Calculated properties

Task: estimate the DFT (PBE) result for rhombohedral perovskite caesium germanium chloride (-1.5% biaxial strain in the (0001) plane).
Answer: atomic volume 33.2 Å^3/atom

Q: What does r2SCAN meta-GGA give for Mo4IrPt2Ag (Pmm2) (+1.5% biaxial strain in the (001) plane)?
A: The atomic volume is 15.6 Å^3/atom.

Q: What does PET-OMAD-S (machine-learned potential) give for LuInN$_{2}$ (#156)?
A: The atomic volume is 15.8 Å^3/atom.

Task: estimate the DFT (PBE) result for Ti$_{2}$WMoC$_{4}$ (#12).
Answer: atomic volume 10.3 Å^3/atom

Task: estimate the DFT (PBE) result for KSn$_{3}$P$_{3}$ (#62) (-2.4% uniaxial strain along [010]).
Answer: atomic volume 29.3 Å^3/atom

Task: estimate the SevenNet-0 (machine-learned potential) result for La4BiSb3 (Pm-3m) (-2.25% uniaxial strain along [001]).
Answer: atomic volume 35.0 Å^3/atom

Task: estimate the PET-MAD-S 1.6 (machine-learned potential) result for HfZrSi2 (P4/mmm).
Answer: atomic volume 19.1 Å^3/atom

Q: What does PET-OMAD-S+D3(BJ) (machine-learned potential) give for Cd$_{3}$Se$_{2}$Te (#36) (-3.6% uniaxial strain along [100])?
A: The atomic volume is 28.7 Å^3/atom.

Task: estimate the PET-OMAD-S (machine-learned potential) result for CsLaAsCl (#160).
Answer: atomic volume 34.3 Å^3/atom

Q: What does MACE-MPA-0 (machine-learned potential) give for Sn$_{2}$ZrTiO$_{6}$ (#160)?
A: The atomic volume is 14.4 Å^3/atom.

Q: What does PET-OMat-S (machine-learned potential) give for La2Co3Cu3 (Pmmm)?
A: The atomic volume is 16.0 Å^3/atom.

Task: estimate the r2SCAN meta-GGA result for B1 lithium chloride.
Answer: atomic volume 16.5 Å^3/atom
In experiments on it, the volume is 17.00 Å³/atom (diffraction).

Q: What does MACE-MPA-0 (machine-learned potential) give for HfTi2MoN4 (P4/mmm)?
A: The atomic volume is 10.4 Å^3/atom.

Q: What does DFT (PBEsol) give for Pb3Hg3Zn2Se8 (Cmm2)?
A: The atomic volume is 30.4 Å^3/atom.

Q: What does CHGNet 0.3.0 (machine-learned potential) give for BFN (#123) (+2% uniaxial strain along [100]) (remark: not the ground state)?
A: The atomic volume is 14.1 Å^3/atom.

Task: estimate the DFT-LDA result for Mg$_{2}$HfTiO$_{6}$ (#225).
Answer: atomic volume 11.8 Å^3/atom

Task: estimate the DFT (PBE) result for La$_{5}$Ni$_{3}$In$_{2}$ (#199).
Answer: atomic volume 25.8 Å^3/atom

Q: What does SevenNet-l3i5+D3(BJ) (machine-learned potential) give for Gd2O2Se (P-3m1) (+1.5% uniaxial strain along [0001])?
A: The atomic volume is 17.9 Å^3/atom.
Experiment gives unstrained Gd2O2Se (P-3m1) a volume of 17.81 Å³/atom (diffraction).

Q: What does PET-OMAD-S (machine-learned potential) give for AlB2-type yttrium diboride (+1.5% uniaxial strain along [1-100])?
A: The atomic volume is 12.0 Å^3/atom.
In the lab, unstrained YB2 (P6/mmm) shows a volume of 12.12 Å³/atom (diffraction).

Q: What does r2SCAN meta-GGA give for B2 TaMo?
A: The atomic volume is 16.7 Å^3/atom.

Task: estimate the PBE+D3 result for silicon dioxide (#46) (remark: doubtful: it relaxed to a cell whose proportions differ from the given one's by over 8%).
Answer: atomic volume 16.8 Å^3/atom
In experiments on SiO2 (P3121), the volume is 12.56 Å³/atom (diffraction).

Q: What does EAM (force field) give for B2 MgAu (#221) (-3% biaxial strain in the (111) plane)?
A: The atomic volume is 18.3 Å^3/atom.
In the lab, unstrained MgAu (Pm-3m) shows a volume of 17.48 Å³/atom (diffraction).

Q: What does MACE-MPA-0 (machine-learned potential) give for MgB$_{2}$HfO$_{6}$ (#148)?
A: The atomic volume is 10.1 Å^3/atom.

Q: What does DFT (PBEsol) give for ThIr$_{5}$ (#191)?
A: The atomic volume is 17.3 Å^3/atom.
In experiments on it, the volume is 17.48 Å³/atom (diffraction).